Computed values

| compound | space group | system | functional | remark | result | expt. |
|---|---|---|---|---|---|---|
| BeZnSn2As4 | I-42m | - | r2SCAN meta-GGA | - | u$_{rms}$ of Be along c at 298 K 0.102 Å; u$_{rms}$ of Be perpendicular to c at 298 K 0.102 Å; u$_{rms}$ of Zn along c at 298 K 0.108 Å; u$_{rms}$ of Zn perpendicular to c at 298 K 0.104 Å; u$_{rms}$ of Sn along c at 298 K 0.091 Å; u$_{rms}$ of Sn perpendicular to c at 298 K 0.090 Å | - |
| RhSbSe$_{4}$ | C2/m | calculated at 300 K | r2SCAN+rVV10 | - | a-axis lattice thermal conductivity of a single 100 nm grain 1.2 W/m·K; lattice thermal conductivity κ$_{L}$ of an individual 100 nm crystallite along the b axis 13 W/m·K; κ$_{L}$ along c in a single 100 nm grain 11 W/m·K | - |
| ZnSc2GeO6 | R3 | - | r2SCAN meta-GGA | - | Zn-projected ⟨ω$_{ph}$⟩ 164 cm^-1; Sc-projected ⟨ω$_{ph}$⟩ 285 cm^-1; Ge-projected ⟨ω$_{ph}$⟩ 267 cm^-1; O-projected ⟨ω$_{ph}$⟩ 452 cm^-1 | - |
| Ag$_{3}$F$_{8}$Fe | P1 | - | HSE06 hybrid DFT | - | high-frequency dielectric constant 4.90; index of refraction (n) 2.21; birefringence magnitude 0.853; R (below E$_{g}$) 0.143; electronic part of the polarisability (α$_{el}$) 26.6 Å³ per formula unit | - |
| AlInO$_{6}$Zn$_{3}$ | R3m | - | r2SCAN meta-GGA | signs depend on the cell's orientation | piezoelectric strain constant d15 -2.6 pC/N; piezoelectric strain constant d22 1.1 pC/N; piezoelectric strain constant d31 -0.8 pC/N; piezoelectric strain constant d33 1.8 pC/N | - |
| CaV2O6 | C2/m | - | r2SCAN meta-GGA | - | pressure coefficient dω/dp of the highest optical phonon -3.3 cm-1/GPa; γ$_{i}$ of the highest-frequency mode -0.06; smallest Gruneisen parameter of phonon modes at 50 cm-1 and above -0.8; incompressibility 19 GPa | bulk modulus = 49.1 GPa (powder, high-pressure synchrotron X-ray diffraction) |
| thenardite (Na2SO4) | Fddd | holes | HSE06+SOC | The holes are so heavy that they may hop rather than move in bands, which the calculation assumes | maximum S²σ/τ at 300 K 14 ×10¹⁰ W/(m K² s); maximum S²σ/τ at 600 K 16 ×10¹⁰ W/(m K² s); maximum S²σ/τ at 900 K 15 ×10¹⁰ W/(m K² s) | - |
| chromium nitride | P6$_{3}$/mmc | calculated at 600 K | r2SCAN meta-GGA | - | lattice thermal conductivity κ$_{L}$ in the a direction 31 W/m·K; κ$_{L}$,b 31 W/m·K; phonon thermal conductivity parallel to c 36 W/m·K | - |